Simulation summary

| formula | space group | functional | speed of sound for longitudinal waves [km/s] | v_T [km/s] | Debye temperature θ_D [K] | measured |
|---|---|---|---|---|---|---|
| Ti3AlC2 (titanium aluminum carbide 312) | No. 194 | LAK | 9.23 | 5.80 | 810 | longitudinal speed of sound = 8.88 km/s (polycrystal, ultrasonic pulse-echo), transverse speed of sound = 5.44 km/s (polycrystal, ultrasonic pulse-echo), Debye temperature = 758 K (polycrystal, from elastic constants, ultrasonic pulse-echo) |
| alpha-lanthanum sulfide | - | optB88-vdW | 4.92 | 2.65 | 300 | Debye temperature = 317 K (α) |
| Ta | Im-3m | AM05 | 4.19 | 2.00 | 257 | longitudinal speed of sound = 4.1 km/s (polycrystal, 293 K), transverse speed of sound = 2.03 km/s, Debye temperature = 245 K (representative value) |
| Ca2CuO3 (dicalcium cuprate) | No. 71 | BLYP | 6.67 | 3.71 | 507 | Debye temperature = 521 K (single crystal, calorimetric, heat capacity) |
| TmNi2B2C (thulium nickel borocarbide) | No. 139 | optB88-vdW | 5.90 | 2.99 | 447 | TmNi2B2C (phase not stated): Debye temperature = 320 K (1.5 to 400 K, calorimetric, specific heat) |
| LaPd2As2 | No. 139 | MS2 | 4.49 | 2.25 | 280 | Debye temperature = 261 K (calorimetric, low-temperature specific heat) |
| Ti2GeC MAX phase | - | r2SCAN | 7.52 | 4.50 | 626 | Debye temperature = 625 K (211 MAX phase, calorimetric) |
| tetragonal thallium monoselenide | - | optB88-vdW | 2.33 | 1.25 | 133 | Debye temperature = 180 K (tetragonal) |